| crystal | symmetry | system | experiment | functional | remark | result |
|---|---|---|---|---|---|---|
| Cu3O | #162 | at 12 gigapascals | - | r²SCAN | - | density of states within about 0.2 eV of the Fermi energy 0.198 states/eV per atom |
| VFeBi | #194 | - | - | LDA | - | density of states within about 0.2 eV of the Fermi energy 1.565 states/eV per atom |
| InGa2BAs2P2 | #8 | - | - | HSE06 | - | calculated VBM–CBM gap 0.99 eV |
| SnGeSi4 | I-4m2 | +2.4% shear strain between [110] and [001] | - | r²SCAN | - | calculated VBM–CBM gap 0.41 eV |
| BaTiAs2O8 | #147 | - | - | HSE06 | - | ρ 4.358 g/cm3; average nearest-neighbor distance 1.812 Å; lattice constant a 5.141 Å; mean distance between the titanium site and the 6 closest atoms 1.934 Å |
| CSbO3 | #166 | - | - | MACE-MPA-0+D3(BJ) (machine-learned potential) | - | volume per atom 13.9 Å^3/atom |
| MgSiN2 | R-3m | - | - | PBEsol | - | volume per atom 13.0 Å^3/atom |
| A15 V3Ge | - | +2.4% axial strain along [110] at fixed cross-section | - | HISS | - | density of states within about 0.2 eV of the Fermi energy 0.742 states/eV per atom; strain energy per atom 7.101 meV/atom; uniaxial normal stress (compression negative) 7.406 GPa |
| CaHfSb | #129 | - | - | r²SCAN | - | density of states within about 0.2 eV of the Fermi energy 0.316 states/eV per atom; orientationally averaged unscreened plasma frequency 2.818 eV; bare in-plane plasma frequency ωp,ab 3.406 eV; directionally averaged resistivity–mean free path product 33.31 10⁻¹⁶ Ω m²; resistivity–mean free path product in the basal plane 22.72 10⁻¹⁶ Ω m² |
| VCrB2 | #38 | at 2.5 gigapascals | - | optB86b-vdW | - | density of states within about 0.2 eV of the Fermi energy 0.561 states/eV per atom; ⟨vF⟩ 3.442 10⁵ m/s |
| tetradymite-type Sb2SeTe2 | - | at 3 gigapascals | - | rVV10 | - | wavenumber of the lowest-lying optical phonon at the Brillouin zone centre (negative if imaginary) 50.26 cm⁻¹ |
| CdCu2GeTeSe3 | #8 | - | - | r²SCAN | - | mean distance between the cadmium site and the 4 closest atoms 2.709 Å |
| Mg2CdZnO4 | #160 | - | - | r²SCAN | - | heat of formation -2.18 eV atom⁻¹ |
| Si10GeC | #8 | - | - | PBEsol | - | Vickers hardness predicted by an empirical model 9.396 GPa; polycrystalline longitudinal sound velocity 8.081 km/s; shear sound speed (polycrystalline) 4.751 km/s; Debye characteristic temperature from elastic data 594.4 K |
| Sc3Ru2Pt | P4/mmm | - | - | r²SCAN | - | heat of formation -0.91 eV atom⁻¹ |
| Ta2FeCoPd4 | #65 | - | - | PET-OMat-S (machine-learned potential) | without LO-TO splitting | highest optical phonon frequency at Γ 237 cm⁻¹ |
| NaYLuF7 | #38 | - | - | r²SCAN | - | calculated direct gap Eg,dir 6.160 eV |
| Ti2Pt2GeSi | #160 | - | - | rev-vdW-DF2 | - | calculated VBM–CBM gap 0.94 eV |
| Ti2AgAl3 | #65 | biaxially strained by +0.75% in the (010) plane | - | r²SCAN | - | calculated VBM–CBM gap 0.00 eV |
| TaGa | #63 | - | - | BEEF-vdW | - | volume per atom 16.6 Å^3/atom |
| Hf2ZrS2Se4 | C2/m | -1% biaxial strain in the (001) plane | - | r²SCAN+D3(BJ) | - | maximum first-shell bond length around hafnium 2.667 Å; (001) out-of-plane strain 0.715 % |
| In4HgSeTe2 | #10 | - | - | LDA | - | density of states within about 0.2 eV of the Fermi energy 0.417 states/eV per atom |
| Rb2NaLiTe2 | #115 | cell parameters taken from Cs2NaLiTe2 | - | PBEsol | - | average nearest-neighbor distance 3.315 Å; mean distance between the rubidium site and the 9 closest atoms 3.813 Å |
| strontium orthoplumbate | #139 | - | Sr2PbO4 (orthorhombic Pbam): band gap 1.75 eV (powder, 300 K, UV-Vis diffuse reflectance) | RS-DDH | - | calculated VBM–CBM gap 3.09 eV |